DFT results

Formula; Symmetry; System; Method; Remark; Result; experiment
TiPt2; #139; (001) surface plane; r2SCAN meta-GGA; -; surface energy 1.90 J/m^2; -
Sr3Br5Cl; P4/nmm; -; r2SCAN+rVV10; -; formation enthalpy -2.48 eV per atom; -
K2BeO2; P21/c; -; evGW0; -; calculated bandgap energy 6.28 eV; -
MoNiP; #189; (11-21) surface plane; PET-MAD, on a structure that it relaxed and DFT didn't; -; "MLIP adsorption energy E_ads of C at the MLIP-relaxed geometry 1.37 eV; MLIP adsorption energy E_ads of O at the MLIP-relaxed geometry -1.38 eV; MLIP adsorption energy difference (C minus O) at MLIP-optimized geometries 2.75 eV"; -
Th2PtGe2As; #44; (001) surface plane; r2SCAN+rVV10; -; surface energy 1.02 J/m^2; -
scheelite-type PbWO4; -; -; HSE06 hybrid DFT; -; calculated bandgap energy 4.42 eV; optical gap 3.8 eV (Urbach fit of room-temperature absorption edge)
SmVO4; #141; -; r2SCAN meta-GGA; -; average volume per atom 14.1 Å^3/atom; volume 13.89 Å³/atom (diffraction)
Ba3In2N2; #63; (201) surface plane; r2SCAN+rVV10; -; surface energy 0.64 J/m^2; -
Pb2Cd3Cl2F8; #139; -; r2SCAN+rVV10; -; formation enthalpy -2.34 eV per atom; -
AgBi2O6; #14; -; r2SCAN meta-GGA; -; "maximum local magnetic moment 0.45 Bohr magnetons; magnetization 0.00 T; magnitude of the spin polarisation P at the Fermi energy 0.0 %"; -
ScGa; #63; (010) surface plane; DFT (PBE); -; work function φ 3.31 eV; -
Ti on AlP-capped GaP(110) (cap thickness: 2 atomic layers); -; -; DFT (PBEsol); -; ideal work of adhesion 2.31 J/m^2; -
ThO; #129; -; r2SCAN+rVV10; -; formation enthalpy -2.83 eV per atom; -
TlBi(PO4)2; #12; -; r2SCAN+rVV10; -; magnetization M 0.00 μB/atom; -
scheelite-type CsTcO4; -; start: r²SCAN; GW (G₀W₀@r2SCAN); -; calculated bandgap energy 6.81 eV; -
NdCuO2; #194; -; r2SCAN meta-GGA; -; "ρ 5.78 g/cc; energy relative to competing phases 38 meV/atom"; -
CaB2O4(I); -; -; r2SCAN meta-GGA; -; ε_elec from r2SCAN 2.73; -
BaGeO3; R-3; (11-23) surface; DD-RSH-CAM, with the vacuum from r2SCAN+rVV10; -; "ionisation potential of the most stable crystal face calculated with DD-RSH-CAM 8.29 eV; E_vac − E_CBM (DD-RSH-CAM) 1.99 eV"; -
KPt2; #191; -; DFT (PBE); -; "ρ 8.62 g/cc; energy relative to competing phases 286 meV/atom; cohesive energy (E_coh) 3.88 eV per atom; electronic density of states at the Fermi level N(EF) 1.35 per eV per atom"; -
doped Al2GaInP4 (3e16 cm⁻³, 0.5 µm thick); -; -; VASP (PBE); -; "reverse breakdown voltage 29.4 V; electron drift velocity under breakdown conditions 0.656 10⁷ cm/s"; -
Si: the Si(001) surface with 1 B and 1 C added, structure 4f65d4; -; -; our DFT code (PBEsol); -; energy difference ΔE with respect to the starting configuration -2.00 eV; -
Zr2Ga; #140; -; r2SCAN meta-GGA; -; "shear modulus of elasticity 58 GPa; modulus of elasticity 149 GPa"; -
BaPd2Si; #62; (010) surface plane; r2SCAN meta-GGA; -; work function φ 3.02 eV; -
Sr2NiO3; Immm; -; r2SCAN+U; -; "ρ 5.53 g/cc; energy relative to competing phases 46 meV/atom"; -
PbMgI4; P-3m1; (01-12) surface; r2SCAN+rVV10; -; surface energy 0.23 J/m^2; -
CdGeI; #164; -; r2SCAN+D4; -; formation enthalpy -0.30 eV per atom; -
ZnBe2O3; #44; (100) surface plane; r2SCAN meta-GGA; -; VBM depth below vacuum 6.73 eV; -
K2Cu3Se3; P4/nmm; -; DFT (PBE); -; formation enthalpy -0.55 eV per atom; -
0.5 µm of Ga4AsP3, doped to 1e15 cm⁻³; -; -; diode avalanche simulation with ionisation coefficients from HSE06-matched PBE bands and PBE phonons; -; reverse breakdown voltage 26.2 V; -
Pd3Ag2S; #213; (100) surface plane; r2SCAN meta-GGA; on (100), nearest to Pd; "dissociation barrier of adsorbed H2 (r2SCAN) 0.01 eV; r2SCAN TS energy for H2 dissociation relative to the gas-phase molecule and clean surface -0.60 eV; r2SCAN final-state (FS) energy of H2 split into neighbouring adsorbates -1.16 eV"; -
Nb2CCl2; R-3m; -; optB86b-vdW; -; formation enthalpy -1.09 eV per atom; -
HO-Si-CH2-Si-PH2 dimer structure; -; -; r2SCAN ΔSCF with a full core hole; -; shift in 2p binding energy of the Si atom on the right 0.66 eV; -